| Crystal | Symmetry | Case | Functional | Remark | Highest optical phonon frequency at Γ [cm⁻¹] | measured |
|---|---|---|---|---|---|---|
| orthorhombic C3S2 | #64 | - | DFT-LDA | doubtful: it relaxed to a cell whose proportions differ from the given one's by over 8%; without LO-TO splitting | 2174 | - |
| FrNiH | Cmcm | - | DFT (PBEsol) | without LO-TO splitting | 1499 | - |
| rhombohedral Sn4SSeTe2 | #166 | pressure: 3 GPa | PET-OMat-S (machine-learned potential) | without LO-TO splitting | 195 | - |
| rhombohedral GaBAs2 | #160 | pressure: 5 GPa | r2SCAN meta-GGA | without LO-TO splitting | 674 | - |
| tetragonal K3Au2Br | #123 | - | r2SCAN meta-GGA | without LO-TO splitting | 149 | - |
| trigonal KAgZrF6 | #149 | - | PET-MAD-S 1.6 (machine-learned potential) | without LO-TO splitting | 564 | - |
| hexagonal WAu3 | #194 | - | HSE06 hybrid DFT | without LO-TO splitting | 168 | - |
| hexagonal Zr3Ti3Ge2As | #189 | - | MACE-MPA-0 (machine-learned potential) | without LO-TO splitting | 269 | - |
| CsKHgSe2 | I-4m2 | - | DFT (PBEsol) | without LO-TO splitting | 226 | - |
| trigonal NaIrS2 | #164 | - | HISS | without LO-TO splitting | 358 | - |
| orthorhombic Nb4Cu | #69 | - | HSE06 hybrid DFT | without LO-TO splitting | 212 | - |
| rhombohedral Ga7P3As2Sb2 | #160 | applied [11-20]–[0001] shear of +3.6% | PET-OMat-S (machine-learned potential) | without LO-TO splitting | 347 | - |
| monoclinic MoTiSiGe3 | #5 | - | DFT (PBEsol) | without LO-TO splitting | 345 | - |
| chalcopyrite AgGaSe2 | - | under uniaxial strain of +1.6% in the [110] direction | PET-OMAD-S+D3(BJ) (machine-learned potential) | without LO-TO splitting | 248 | unstrained AgGaSe2 (I-42d): highest zone-centre phonon = 252 cm⁻¹ (by infrared spectroscopy) |
| hexagonal ZrCuGe | #194 | - | HISS | without LO-TO splitting | 272 | - |
| 4Hb-TaS2 | - | -2.25% biaxial strain parallel to (11-20), zero out-of-plane strain | r2SCAN+D3(BJ) | without LO-TO splitting | 408 | unstrained TaS2 (2H, P63/mmc): highest zone-centre phonon = 404 cm⁻¹ (single crystal, 300 K, Raman spectroscopy) |
| RhPdZnAl | P4mm | at 3 GPa | N12 | without LO-TO splitting | 316 | - |
| triclinic Mg2Zn4Se4STe | #1 | - | DFT (PBEsol) | without LO-TO splitting | 336 | - |
| tetragonal Hg4SSeTe2 | #121 | under uniaxial strain of -1.2% in the [110] direction | DFT (PBEsol) | without LO-TO splitting | 236 | - |
| orthorhombic Co4HfNbSi4 | #65 | under uniaxial strain of +2.4% in the [100] direction | MACE-MPA-0 (machine-learned potential) | without LO-TO splitting | 493 | - |
| monoclinic ordered In0.25Ga0.75P | #6 | pressure: 3 GPa | PBE0 | without LO-TO splitting | 406 | - |
| foordite (SnNb2O6) | - | under uniaxial strain of -1.2% in the [100] direction | r2SCAN meta-GGA | without LO-TO splitting | 894 | - |
| ilmenite-type NaMnCl3 | - | (11-20)-plane biaxial strain: +3% | DFT (PBEsol) | without LO-TO splitting | 238 | - |
| orthorhombic MoPt | #51 | - | MEAM (force field) | without LO-TO splitting | 338 | - |